DFT results

copper metasilicate (space group Pmma) / HSE06 / calculated Eg^dir: 4.78 eV; vs experiment: CuSiO3 (dehydrated dioptase, R-3): band gap 3.52 eV (powder, 300 K, UV-VIS reflectance)
NaTl2InF6 (space group P-3m1) / PBE0 / calculated Eg^dir: 6.27 eV / calculated density: 4.57 g cm⁻³ / energy above the convex hull of competing phases: 80 meV/atom
K2GeCl6 (space group I4/m) / HSEsol / calculated Eg^dir: 3.42 eV / calculated density: 2.62 g cm⁻³ / energy above the convex hull of competing phases: 6 meV/atom
molybdenum dioxide (space group R3m) / PBE / calculated Eg^dir: 1.62 eV